According to DFT-PBEsol, AgGaS$_2$ (Pmn2$_1$) has a formation enthalpy of -0.43 eV atom⁻¹. Experimentally, AgGaS2 (I-42d) has a formation enthalpy of -302.8 kJ/mol (298 K, EMF).

According to DFT-PBE, BiNbO$_4$ (I$\bar{4}$m2) has an a of 3.991 Å, a lattice parameter c of 12.12 Å, a calculated density of 6.294 g/cm3, a mean nearest-neighbor separation of 2.052 Å, a min. O–1NN distance of 2.014 Å and a distance from O to its farthest first-shell neighbor of 2.239 Å. Experiment gives BiNbO4 (phase not stated) a density of 7.297 g/cm³ (from XRD lattice parameters).

According to DFT-PBEsol, Tl2SnPbI6 (P4/mmm) (remark: without LO-TO splitting) has a highest optical phonon frequency at Γ of 129 cm-1.

At the DFT-PBEsol level, AuAg$_3$ (Pmmn) (-2.4% uniaxial deformation along [010]) shows an a of 2.853 Å, a b lattice parameter of 9.205 Å, a lattice parameter c of 5.054 Å, a calculated density of 13.03 g/cm3, a mean nearest-neighbor separation of 2.833 Å and a min. Ag–1NN distance of 2.831 Å.

At the DFT-r2SCAN level, ordered Na$_{0.8}$Li$_{0.2}$Br (I4/mmm) shows a formation enthalpy of -1.87 eV atom⁻¹.

According to DFT-PBEsol, Ag$_3$Cu$_3$Sn$_2$ (Pm) (-2% equibiaxial strain in (001)) has an a of 4.753 Å, a b lattice parameter of 4.400 Å, a lattice parameter c of 6.084 Å, a calculated density of 9.811 g/cm3, a mean nearest-neighbor separation of 2.703 Å and a min. Cu–1NN distance of 2.674 Å.

According to DFT-PBEsol, GaInO$_3$ (P6$_3$/mmc) has a volume per atom of 11.7 Å^3/atom. Experiment gives it a volume of 11.42 Å³/atom (diffraction).

At the vdW-DF2 level, double perovskite LiLa$_2$RuO$_6$ (-0.75% equibiaxial strain in (010)) shows a total magnetic moment per atom of 0.30 μ_B/atom.

According to DFT-PBE, Sr$_2$ZrVO$_6$ (P4/mmm) has a D(E$_F$) of 0.261 states/eV per atom, a spin polarisation near the Fermi level of 99.99 %, a Voigt–Reuss–Hill shear modulus of 93.12 GPa, a VRH Young's modulus of 234.6 GPa, an elastic stiffness c11 of 290.7 GPa and an elastic stiffness c12 of 112.6 GPa.

At the DFT-PBE level, Zn2SSe (P-4m2) (-0.75% biaxial strain in the (110) plane) shows an orientationally averaged effective hole mass (harmonic average) of 0.316 m_0, an E$_{strain}$ of 0.683 meV/atom and an average in-plane stress (tensile positive) of -0.623 GPa.

According to GFN1-xTB (tight binding), TiMoSe$_2$S$_2$ (P$\bar{6}$m2) (-3% equibiaxial strain in (0001)) (remark: doubtful: it relaxed to a cell whose proportions differ from the given one's by over 8%) has an E$_{strain}$ of 16.24 meV/atom and an average in-plane stress (tensile positive) of -4.932 GPa.

According to PBE+U, ordered PbSr$_{0.5}$Ca$_{0.5}$Ti$_2$O$_6$ (I4/mmm) (using the Ba$_2$SrCaTi$_4$O$_{12}$ cell parameters) has a calculated minimum direct band gap of 2.360 eV.